DFT results

When CdUO4 (R-3m) is calculated with r2SCAN, the atomic volume is 12.6 Å^3/atom. As measured, CdUO4 (Cmmm) has a volume of 14.09 Å³/atom (diffraction).
We ran r2SCAN on PaGeAs (P4/nmm, #129) and found that its formation energy from the elements is -0.85 eV per atom.
We ran r2SCAN on ordered K0.5Na0.5N3 (Cmme, #67) and found that its static k value is 7.3.
When MoReSi4 (P4/mmm, #123) is calculated with r2SCAN, the atomic volume is 13.2 Å^3/atom.
We ran optB86b-vdW on thorium nitride bromide (ThNBr) (P4/nmm, #129) and found that its atomic volume is 21.1 Å^3/atom.
We ran r2SCAN on NaPdSn (Pnma, #62) and found that its total magnetic moment per atom is 0.00 μ_B/atom.
When CaNi2Si2 (I4/mmm, #139) is calculated with r2SCAN, the width of the photon-energy interval showing hyperbolic behaviour is 0.00 eV, the perceptual lightness L* is 72, the plasma energy (minimum over polarisation directions) is 5.46 eV, the plasmonic FOM (−Re ε/Im ε) at 633 nm is 0.35, the variation of reflectance R with polarisation at 633 nm is 14 points and the second-highest principal plasma energy divided by the highest is 1.
We ran PBEsol, at 300 K with vibrations on CuPt-ordered InSb0.5As0.5 and found that its vibrationally corrected PBEsol equilibrium volume at 300 K is 31.55 Å^3/atom.
When CsInO2 (P63/mmc, #194) is calculated with HSE06, the theoretical electronic band gap is 3.58 eV.
When sodium tin trichloride (NaSnCl3) (R3c, #161) is calculated with r2SCAN, of the electrons alone, at long wavelengths, the birefringence Δn is 0.020 and the index of refraction (n) is 1.814.
When Y4C7 (P21/c) is calculated with r2SCAN, for the best-conducting or the mean polarisation, the photon energy at which the interband ε_2 reaches 1 for the best-conducting or the mean polarization is 0.35 eV.
When dolomite-type BaSn(BO3)2 is calculated with r2SCAN, Reuss's bound at 300 K, the bulk modulus in the Reuss approximation at T = 300 K from the r2SCAN meta-GGA is 96 GPa.
We ran r2SCAN+rVV10 on InSiHSe4 (P2, #3) and found that its calculated density is 4.43 g/cm3 and its E_coh is 3.30 eV per atom.
We ran G0W0@r2SCAN on KBOC (K3B6O10Cl) (R3m, #160) (start: r²SCAN) and found that its minimum direct G0W0 band gap (r2SCAN starting point) is 9.01 eV and its energy of the minimum direct gap above E_g in r²SCAN-based G₀W₀ is 0.06 eV.
When wurtsalt ZnZrN2 (P3m1) is calculated with DD-r2SCANH with spin-orbit coupling, the theoretical electronic band gap is 3.32 eV.
We ran r2SCAN+rVV10 on lithium cesium molybdate (CsLiMoO4) (R3, #146) (remark: without LO-TO splitting) and found that its highest phonon wavenumber at q = 0 (without LO–TO splitting) is 945 cm^-1. In experiments on CsLiMoO4 (F-43m), the highest zone-centre phonon is 925 cm⁻¹ (single crystal, stimulated Raman scattering).